When AuGa3Ag12 [Fmm2] is calculated with r2SCAN, the volume is 17.0 Å³ per atom.

We ran r2SCAN on Nb4TiTaGe4 [P4/m] (+0.75% biaxial strain in the (110) plane) and found that its volume is 16.7 Å³ per atom.

When SnTa2HfSe8 [P2/m] is calculated with rev-vdW-DF2, the volume is 24.5 Å³ per atom.

When α-tungsten monoboride (+0.5% biaxial strain in the (110) plane) is calculated with PET-OMat-S (machine-learned potential), the volume is 10.6 Å³ per atom. As measured, unstrained WB (I41/amd) has a volume of 10.27 Å³/atom (diffraction).

When SnCd6S3Se4 [Cm] (+1% biaxial strain in the (001) plane) is calculated with PET-OMAD-S (machine-learned potential), the volume is 21.9 Å³ per atom.

When titanium disulfide [R-3m] (at 4 GPa) is calculated with LDA, the volume is 17.7 Å³ per atom. Experiment gives TiS2 (C2/m) at ambient pressure a volume of 39.12 Å³/atom (diffraction).

We ran HSE06+D3 on C30H18 [P21/c] (at 2 GPa) and found that its volume is 8.4 Å³ per atom. When C30H18 (P21/c) at ambient pressure is measured, the volume is 9.30 Å³/atom (100 K, diffraction).

When B19 PtMo (+1% uniaxial strain along [100]) is calculated with r2SCAN, the volume is 15.2 Å³ per atom.